DFT results

* rhombohedral ordered In₀.₅GaAl₀.₅O₃ in R3: rSCAN (remark: doubtful: it includes the strain energy of another functional's geometry) formation energy -2.3 eV per atom
* orthorhombic ordered Ga₀.₇₅Al₀.₂₅As₀.₂₅P₀.₅Sb₀.₂₅ in Amm2: GFN1-xTB (tight binding) volume 24 Å³ per atom
* zinc-blende GaN: PBEsol mean electronic relative permittivity 5.795, long-wavelength refractive index (mean over directions) 2.407, birefringence (extraordinary less ordinary index) 0.000; vs lab value: electronic permittivity 5.35 (zinc blende, single crystal, 300 K), refractive index 2.3 (zinc blende, infrared)
* monoclinic CoNiSi₄ in C2/m, +3% biaxial strain in the (001) plane, other dimensions held: SevenNet-l3i5 (machine-learned potential) energy relative to the unstrained cell 23.91 meV/atom, mean in-plane stress, positive in tension 8.874 GPa
* orthorhombic BiSbSe₄ in Cmmm: MACE-MPA-0 (machine-learned potential) formation energy 0.0 eV per atom
* cubic CaSi in F4̄3m: PBE density of states within about 0.2 eV of the Fermi level 3.313 states/eV per atom, mean Fermi velocity 1.231 10⁵ m/s, energy relative to the Cmcm structure 1334 meV/atom
* monoclinic ordered Hg₀.₅Zn₀.₅S₀.₆₂₅Se₀.₃₇₅ in Cm: Stillinger-Weber (force field) lowest optical phonon at the zone centre (negative if imaginary) 43.20 cm⁻¹
* orthorhombic MoMn₅Ir₂ in Amm2, +1.6% biaxial strain in the (010) plane: PBEsol lattice constant a 4.158 Å, lattice constant b 5.163 Å, lattice constant c 9.140 Å, density 12.78 g/cm³, mean distance to the nearest neighbour 2.475 Å, shortest distance from Mn to its first shell of neighbours 2.430 Å
* ScInN2 in P4/mmm, at 1.5 GPa: HSEsol calculated band gap 1.4 eV
* orthorhombic ordered Hf₀.₅Ti₀.₅SiO₄ in Pmmm: r²SCAN electron effective mass 0.90 electron masses
* rock-salt MgSe in Fm-3m: GW (G₀W₀@PBE) calculated band gap 3.0 eV; vs lab value: MgSe (zincblende, F-43m): band gap 4.0 eV
* orthorhombic ordered PdGe₀.₅Si₀.₅ in Pmn2₁, +1% biaxial strain in the (100) plane: PBEsol lattice constant a 3.414 Å, lattice constant b 5.745 Å, lattice constant c 6.217 Å, density 8.541 g/cm³, mean distance to the nearest neighbour 2.470 Å, shortest distance from Si to its first shell of neighbours 2.432 Å
* HgMgS2 in P3m1, -1% uniaxial strain along [0001]: BLYP volume 27 Å³ per atom
* trigonal YLuAl₂O₆ in P3̄m1: revPBE hole mass (harmonic mean over directions) 1.335 m_e
* InGaAl2P4 in R3m, +0.75% uniaxial strain along [0001]: PBEsol mean transverse strain -0.162 %
* tetragonal Pr₂Mn₃CoGe₄ in P4̄m2: PBE volume 18 Å³ per atom
* orthorhombic ordered Ta₀.₅Nb₀.₅N in Imm2, -3% biaxial strain in the (100) plane, other dimensions held: PBEsol mean distance to the nearest neighbour 2.159 Å, shortest distance from N to its first shell of neighbours 2.159 Å, longest distance from N to its first shell of neighbours 2.176 Å
* NbReSe4 in P-6m2: vdW-DF-cx (remark: doubtful: it includes the strain energy of another functional's geometry) formation energy -0.5 eV per atom
* orthorhombic In₂BSb₃ in Imm2: PET-OMat-S (machine-learned potential) bulk modulus 49 GPa
* CdInAlO4 in R3m, -1.5% uniaxial strain along [0001]: PBEsol calculated smallest direct gap 1.191 eV
* KO3Cl in R3m: PBE electron effective mass 1.43 electron masses
* cubic perovskite PbSnO3 in Pm-3m, on the lattice of CaSnO3: GW (G₀W₀@PBE) calculated band gap 2.9 eV; vs lab value: unstrained PbSnO3 (Fd-3m): band gap 2.8 eV (powder, UV-vis diffuse reflectance)
* monoclinic ordered CdS₀.₂₅Se₀.₅Te₀.₂₅ in Pm, +1% biaxial strain in the (001) plane: r²SCAN electron effective mass 0.10 electron masses
* tetragonal ordered Sn₀.₅Ge₀.₅C₇ in P4̄m2, -0.5% biaxial strain in the (001) plane: RPBE+D3 calculated smallest direct gap 1.847 eV